Simulation summary

compound  space group  system  theory  remark  atomic volume [Å³ per atom]  experiment
scandium gallium oxide ScGa3O6  No. 8  -  DFT (PBE)  -  11  -
PbSiGe2  No. 156  under 3 GPa  DFT (PBEsol)  -  26  -
intermetallic FeNiCdPb  No. 99  -  PET-OMat-S (machine-learned potential)  -  17  -
indium selenide InSe  No. 140  -  WC  -  27  -
Sr2In2AlPb  P3m1  +1.2% uniaxial strain along [1-100]  PET-MAD-S 1.6 (machine-learned potential)  doubtful: it relaxed to a cell whose proportions differ from the given one's by over 8%  31  -
NbMoCN  P3m1  -1.2% biaxial strain in the (0001) plane  AM05  -  10  -
In3GaSe4  P3m1  +2% biaxial strain in the (0001) plane  PBE+D3(BJ)  -  29  -
scandium indium gallium oxide Sc2InGaO6  No. 146  uniaxial strain ∥ [1-100]: +3%  r2SCAN meta-GGA  -  12  -
calcium hafnium ruthenium oxide Ca2HfRuO6  No. 12  -  SevenNet-l3i5 (machine-learned potential)  -  12  -
AlBN2  No. 146  -  MACE-MPA-0+D3(BJ) (machine-learned potential)  -  10  -
Al4HfZrC5  R3m  at 4.5 GPa  DFT-LDA  -  11  -
Ge2SiC  No. 187  -  GFN1-xTB (tight binding)  -  25  -
CuF  I4/mmm  -  r2SCAN+D3(BJ)  -  11  -
potassium rhenium iodide K2ReI6  No. 225  -  PET-OMat-S (machine-learned potential)  not the ground state  42  K2ReI6 (Pc): volume = 38.75 Å³/atom (295 K, diffraction)
MoSnS2Te2  No. 187  under 1.5 GPa  DFT-LDA  -  21  -
15R-SiC  R3m  -  DFT-LDA  -  10  SiC (P3m1): volume = 10.35 Å³/atom (diffraction)
scandium gallium aluminum oxide ScGa2AlO6  No. 8  -  DFT (PBEsol)  -  11  -
intermetallic Y2CoSn8  No. 123  -  DFT (PBE)  -  25  -
Ni2Pt2GeSi3  No. 6  under 10 GPa  DFT (PBEsol)  -  13  -
nickel germanide Ni5Ge3  No. 15  under 15 GPa  PW91  -  12  -
TiHfCN  No. 123  -  DFT (PBEsol)  -  11  -
intermetallic NiCu3  No. 65  under 4.5 GPa  r2SCAN meta-GGA  -  11  -
SnC9Si6  No. 156  -  DFT (PBE)  -  11  -
RbKLa2Te4  C2/m  -  MACE-MPA-0 (machine-learned potential)  -  41  -
cadmium copper oxide CdCuO2  No. 160  uniaxial strain ∥ [0001]: -0.5%  WC  doubtful  13  -
Hf2ZrGeO8  No. 3  -  r2SCAN meta-GGA  -  13  -
calcium copper nickel phosphide CaCuNiP2  No. 119  -  DFT (PBEsol)  -  14  -
ordered Sn0.125Ge0.875Se  No. 8  uniaxial strain ∥ [100]: +2%  rev-vdW-DF2  -  24  -
yttrium niobium oxide YNbO4  No. 4  uniaxial strain ∥ [001]: +0.75%  DFT (PBEsol)  -  12  unstrained YNbO4 (C2/c): volume = 12.36 Å³/atom (diffraction)
Mg3Au  P63/mmc  -  DFT (PBE)  -  20  volume = 19.72 Å³/atom (diffraction)
NaBaZrBiO6  No. 216  -  PET-OMat-S (machine-learned potential)  -  15  -
intermetallic TiAl2  No. 139  -  r2SCAN+D3(BJ)  -  16  TiAl2 (Cmmm): volume = 16.09 Å³/atom (diffraction)